Computed values

BEEF-vdW predicts that AlTi4N3 [#194] has a lattice constant a of 2.993 Å and a lattice constant c of 23.486 Å. As measured, it has a = 2.988 Å (powder, X-ray diffraction).
vdW-DF2 gives Fe2Ge3 [#116] a volume of 15.6 Å³/atom.
r²SCAN0 predicts that YPtSb [F-43m] has a volume of 23.4 Å³/atom. Experimentally, YPtSb (F-43m) has a volume of 23.05 Å³/atom (diffraction).
HSE06 gives Rb3Ti3O(PO4)3(P2O7) [#29] (r²SCAN-relaxed geometry) a calculated least direct gap of 4.40 eV. Experiment gives it a band gap of 3.54 eV (orthorhombic, UV-Vis diffuse reflectance).
PBE0 predicts that InI [#63] has a volume of 38.5 Å³/atom. Experimentally, it has a volume of 37.20 Å³/atom (diffraction).
r²SCAN+rVV10 gives Ba8Sn4S15 [#29] a volume of 28.8 Å³/atom.
BLYP predicts that TaCl3 [#12] (remark: it relaxed far from the starting structure) has a formation energy of -1.25 eV/atom. Experimentally, TaCl3 (phase not stated) has a formation enthalpy of -1.415 eV/atom (298 K).
PBEsol predicts that calcite-type FeBO3 has a spin moment of Fe of 3.62 μB. Measurements on it find an ordered moment of 4.7 μB (for Fe, 77 K).
vdW-DF2 gives cubic Y2O3 a lattice constant a of 10.815 Å. Experiment gives it a = 10.643 Å (298 K, diffraction).
r²SCAN+rVV10 predicts that zinc-blende BeS [F-43m] has a cohesive energy of 4.72 eV per atom. Experimentally, BeS (F-43m) has a cohesive energy of 199.7 kcal/mol.
optB88-vdW gives La3CuO2S3 [#62] a volume of 19.3 Å³/atom. In the lab, it shows a volume of 19.20 Å³/atom (diffraction).
r²SCAN gives Ti3AlC2 [P63/mmc] (remark: the same as without the splitting, since it is a metal in r²SCAN) a highest phonon at Γ with LO-TO splitting of 673 cm⁻¹.
G0W0 from r²SCAN predicts that Sr-åkermanite (Sr2MgSi2O7) (r²SCAN-relaxed geometry) has a calculated least direct gap of 8.06 eV.
BEEF-vdW gives Re2O7 [#19] a lattice constant a of 5.654 Å, a lattice constant b of 13.119 Å and a lattice constant c of 15.862 Å. When it is measured, a = 5.448, b = 12.508, c = 15.196 Å (diffraction, on the paper's own axes).
vdW-DF-cx gives 2H-GaS a longitudinal speed of sound of 3.95 km/s, a transverse speed of sound of 2.35 km/s and a Debye temperature of 254 K. In experiments on it, the Debye temperature is 215 K (hexagonal).
MS2 gives YVO4 [#141] (remark: without LO-TO splitting) a highest zone-center phonon of 908 cm-1. In the lab, it shows a highest zone-centre phonon of 891.1 cm⁻¹ (Raman).